{"compound": "CsInHf2O6", "space_group": "P4/mmm", "system": "at 9 GPa", "method": "DFT-PBE", "electron effective mass m* [mₑ]": 0.29}
{"compound": "ZnTe", "space_group": "P3m1", "experiment": "ZnTe (F-43m): electron mass 0.13 m_e", "method": "DFT-PBE", "electron effective mass m* [mₑ]": 0.08}
{"compound": "PbAl2ZrO6", "space_group": "R32", "method": "DFT-PBEsol", "electron effective mass m* [mₑ]": 1.30}
{"compound": "ordered Ge0.25Si0.75O2", "space_group": "C2", "method": "WC", "electron effective mass m* [mₑ]": 0.64}
{"compound": "Pb3ZrTi2O9", "space_group": "P4mm", "method": "DFT-PBE", "electron effective mass m* [mₑ]": 0.97}
{"compound": "RbBr2F", "space_group": "P4/mmm", "method": "DFT (LDA)", "electron effective mass m* [mₑ]": 0.35}
{"compound": "Ca2Zn3Se2Te3", "space_group": "R3m", "method": "PBEsol+U", "electron effective mass m* [mₑ]": 0.14}
{"compound": "GeZnO2", "space_group": "P4mm", "method": "DFT (LDA)", "electron effective mass m* [mₑ]": 0.78}
{"compound": "2H-SiC", "space_group": "P63mc", "system": "+0.75% shear strain between [1-100] and [0001]", "experiment": "unstrained SiC (phase not stated): electron mass 0.6 m_e (mean value)", "method": "BLYP", "electron effective mass m* [mₑ]": 0.39}
{"compound": "chalcopyrite-type zinc silicon diphosphide", "system": "in the unit cell of ZnGeP2", "experiment": "unstrained ZnSiP2 (I-42d): electron mass 0.4 m_e (single crystal)", "method": "RPBE", "electron effective mass m* [mₑ]": 0.33}
{"compound": "Li2AgCl3", "space_group": "Immm", "system": "+0.8% isotropic strain within the (100) plane", "method": "DFT-PBEsol", "electron effective mass m* [mₑ]": 0.42}
{"compound": "HfSn2GeO8", "space_group": "Cmm2", "system": "+1.5% [100] uniaxial strain", "method": "DFT (LDA)", "electron effective mass m* [mₑ]": 0.28}
{"compound": "NaInTe2", "space_group": "I4/mcm", "method": "DFT-PBE", "electron effective mass m* [mₑ]": 0.22}
{"compound": "CdInAlO4", "space_group": "R3m", "system": "-2% [0001] uniaxial strain", "method": "DFT-PBE", "remark": "doubtful: the differences between the cells may be largely numerical noise or rounding", "electron effective mass m* [mₑ]": 0.22}
{"compound": "TiSiC2", "space_group": "P3m1", "system": "+1% biaxial strain in the (0001) plane", "method": "DFT (LDA)", "remark": "doubtful", "electron effective mass m* [mₑ]": 0.76}
{"compound": "MgZnSSe", "space_group": "P3m1", "system": "-1.5% isotropic strain within the (0001) plane", "method": "DFT-PBE", "electron effective mass m* [mₑ]": 0.18}
{"compound": "lanthanum lutetium oxide (LaLuO3)", "space_group": "P3m1", "method": "DFT (r2SCAN)", "remark": "doubtful", "electron effective mass m* [mₑ]": 1.23}
{"compound": "ZrSi2O6", "space_group": "C222", "method": "r²SCAN+rVV10", "electron effective mass m* [mₑ]": 0.58}
{"compound": "spinel trisilicon tetranitride", "experiment": "Si3N4 (amorphous): electron mass 0.5 m_e (film, approximate value)", "method": "PBE+D3", "electron effective mass m* [mₑ]": 0.38}